DFT results

formula & space group & system & observed & functional & atomic volume [Å³/atom] \\
\hline
rhombohedral Mg$_{2}$YBiO$_{6}$ & R3 & - & - & r2SCAN & 12.2 \\
trigonal VPt$_{2}$Te$_{6}$ & P$\bar{3}$m1 & - & - & r2SCAN+D3(BJ) & 25.3 \\
orthorhombic Sr$_{2}$TaNO$_{3}$ & Immm & under an applied pressure of 8 GPa & - & PBEsol & 13.9 \\
ZrGeO4 & P4/nbm & -1% biaxial strain in the (001) plane & unstrained ZrGeO4 (I41/a): volume 10.41 Å³/atom (diffraction) & r2SCAN+D3(BJ) & 10.1 \\
orthorhombic CuC$_{2}$N$_{3}$ & Cmcm & uniaxial strain ∥ [001]: +2% & - & r2SCAN+D3(BJ) & 12.8 \\
rhombohedral NaHF$_{2}$ & R$\bar{3}$m & - & volume 11.98 Å³/atom (diffraction) & r2SCAN & 11.5 \\
cubic RhPtAgAl & F$\bar{4}$3m & under an applied pressure of 15 GPa & - & HSE06 & 14.0 \\
In7NAs3Bi3 & R3m & - & - & PBEsol & 30.1 \\